TiBe5 (space group P6/mmm), at the lattice parameters of Be5Hf by GGA-PBEsol → basal-plane resistivity due to electron-phonon scattering at 300 K 29.92 μΩ·cm, 300 K lattice-scattering resistivity along c 30.06 μΩ·cm, electron-phonon coupling constant λ 0.311, electronic mean free path ℓ at 300 K 7.526 nm
CoTiSi (space group P-62m) by r²SCAN (remark: doubtful) → basal-plane resistivity due to electron-phonon scattering at 300 K 162.2 μΩ·cm, 300 K lattice-scattering resistivity along c 52.42 μΩ·cm, electron-phonon coupling constant λ 0.394, electronic mean free path ℓ at 300 K 2.195 nm
AlInV4C2 (space group P-6m2) by r²SCAN → basal-plane resistivity due to electron-phonon scattering at 300 K 20.21 μΩ·cm, 300 K lattice-scattering resistivity along c 56.05 μΩ·cm, electron-phonon coupling constant λ 0.339, electronic mean free path ℓ at 300 K 5.364 nm
GaHf2 (space group I4/mcm) by r²SCAN → basal-plane resistivity due to electron-phonon scattering at 300 K 55.96 μΩ·cm, 300 K lattice-scattering resistivity along c 21.36 μΩ·cm, electron-phonon coupling constant λ 0.541, electronic mean free path ℓ at 300 K 3.504 nm
hcp Sc by r²SCAN → basal-plane resistivity due to electron-phonon scattering at 300 K 85.07 μΩ·cm, 300 K lattice-scattering resistivity along c 34.30 μΩ·cm, electron-phonon coupling constant λ 0.629, electronic mean free path ℓ at 300 K 1.869 nm; vs experiment: resistivity 70.9 μΩ cm (in the basal plane, 295 K, handbook value), resistivity 26.9 μΩ cm (α, single crystal, along c, 298 K)
Al3ZnY2 (space group P63/mmc) by r²SCAN → basal-plane resistivity due to electron-phonon scattering at 300 K 44.59 μΩ·cm, 300 K lattice-scattering resistivity along c 23.94 μΩ·cm, electron-phonon coupling constant λ 0.493, electronic mean free path ℓ at 300 K 4.508 nm
ZnAgTi4 (space group P4/mmm) by r²SCAN → basal-plane resistivity due to electron-phonon scattering at 300 K 50.09 μΩ·cm, 300 K lattice-scattering resistivity along c 46.70 μΩ·cm, electron-phonon coupling constant λ 0.368, electronic mean free path ℓ at 300 K 4.277 nm
MoP (space group P-6m2), under biaxial strain of +1.5% in the (0001) plane by GGA-PBEsol → basal-plane resistivity due to electron-phonon scattering at 300 K 12.25 μΩ·cm, 300 K lattice-scattering resistivity along c 8.867 μΩ·cm, electron-phonon coupling constant λ 0.268, electronic mean free path ℓ at 300 K 10.48 nm